Computed values

Calculations on AgErS2 (space group R-3m) with SevenNet-0 (machine-learned potential) yield a mean atomic volume of 21.4 Å3/atom.
Calculations on Ta2VMnCo2 (space group C2/m, monoclinic) with r²SCAN+rVV10 (remark: doubtful) yield a mean atomic volume of 13.3 Å3/atom.
Calculations on PdAu2Sn4 (space group R-3m, rhombohedral) (uniaxial strain ε = +1% along [0001]) with r2SCAN yield a mean atomic volume of 23.1 Å3/atom.
Calculations on TiWAl (space group I4mm) with LDA yield a mean atomic volume of 15.2 Å3/atom.
Calculations on LaSc2NO2 (space group P-3m1, trigonal) with WC yield a mean atomic volume of 12.6 Å3/atom.
With SevenNet-0 (machine-learned potential), we obtain for Sc3N (space group P63/mcm) a mean atomic volume of 18.3 Å3/atom.
Calculations on SbAsSSe2 (space group C2/m, monoclinic) with SCAN+rVV10 yield a mean atomic volume of 24.4 Å3/atom.
Measurements on TeO3 (R-3c) at ambient pressure find a volume of 11.27 Å³/atom (diffraction). Calculations on β-tellurium trioxide (at 6 GPa) with LDA yield a mean atomic volume of 10.5 Å3/atom.
Calculations on LaTlSSe (space group P-6m2, hexagonal) with optB88-vdW yield a mean atomic volume of 31.1 Å3/atom.
Calculations on aluminum monotelluride (space group R3m, rhombohedral) (at 2 GPa) with rev-vdW-DF2 yield a mean atomic volume of 29.3 Å3/atom.
With PBEsol, we obtain for ZrPtPdIn (space group Imm2, orthorhombic) a mean atomic volume of 17.6 Å3/atom.
Calculations on InAlPSb (space group P3m1, trigonal) with BLYP yield a mean atomic volume of 29.8 Å3/atom.
With PET-OMAD-S (machine-learned potential), we obtain for TiRhAl2 (space group P4/mmm, tetragonal) a mean atomic volume of 14.6 Å3/atom.
Calculations on Zr2InN (space group R-3m, rhombohedral) with HSE12s yield a mean atomic volume of 17.3 Å3/atom.
With MACE-MPA-0 (machine-learned potential), we obtain for Au2ZnSnSeTe3 (space group Cm, monoclinic) a mean atomic volume of 31.3 Å3/atom.
Calculations on CuAuGa2S4 (space group I-4) with r2SCAN yield a mean atomic volume of 19.8 Å3/atom.